When Sn3Se2Te (space group P-3m1, trigonal) is calculated with rSCAN, the min. optical phonon freq. at Γ (imag. as negative) is -48.14 cm⁻¹. We ran DFT (LDA) on TiSnS3Se (space group P3m1) (-3% biaxial strain in the (0001) plane) and found that its strain-induced change in total energy is 21.20 meV per atom and its mean in-plane stress (negative in compression) is -5.843 GPa. We ran DFT-PBE on TiWO4 (space group Cmmm, orthorhombic) (+1.2% biaxial strain in the (001) plane) and found that its average DOS within approximately ±0.2 eV of the Fermi level is 0.629 states/eV per atom, its strain-induced change in total energy is 4.047 meV per atom and its mean in-plane stress (negative in compression) is 4.747 GPa. When Ta2TiCo9 (space group P-3m1, trigonal) (+1.2% uniaxial strain along [0001]) is calculated with DFT-PBE, the theoretical energy band gap is 0.00 eV. We ran DFT-r2SCAN on Ga7As3Sb4 (space group Cm, monoclinic) (on the lattice of In7As3Sb4) and found that its mean NN distance is 2.688 Å and its avg. NN distance at the Ga site (4 neighbors) is 2.757 Å. We ran MACE-MPA-0+D3(BJ) (machine-learned potential) on ZnInAlO4 (space group Imma, orthorhombic) (remark: without LO-TO splitting) and found that its highest-frequency Γ mode without LO–TO splitting is 636 cm⁻¹. We ran DFT-PBE on FeCoNi (space group Imm2, orthorhombic) (+1.5% uniaxial strain along [010]) and found that its net magnetization is 1.60 Bohr magnetons per atom. When unstrained Fe0.3333Co0.3333Ni0.3333 (alloy, Fm-3m) is measured, the saturation moment per atom is 1.7 μB (5 K, SQUID magnetometry). We ran PET-OMAD-S (machine-learned potential) on ordered Cd0.75Mg0.25Se0.75Te0.25 (space group P3m1, trigonal) and found that its cell volume per atom is 29.3 Å3/atom. When CoCu (space group P4/mmm, tetragonal) is calculated with DFT-PBE (remark: doubtful: it includes the strain energy of another functional's geometry), the total-energy difference E − E(ordered R-3m) is 34.99 meV per atom. We ran RPBE on calcite-type aluminum orthoborate (space group R-3c, rhombohedral) (+3% biaxial strain in the (0001) plane) and found that its theoretical energy band gap is 5.81 eV. When NbAu7 (space group Im-3m) is calculated with DFT-PBE, the crystal density is 16.99 g/cm3, the mean NN distance is 2.858 Å, the a is 6.601 Å and the avg. NN distance at the Nb site (8 neighbors) is 2.858 Å. When Pb3CGe2 (space group I-4m2, tetragonal) is calculated with PET-OMAD-S (machine-learned potential), the second-order elastic constant C44 is 22.54 GPa.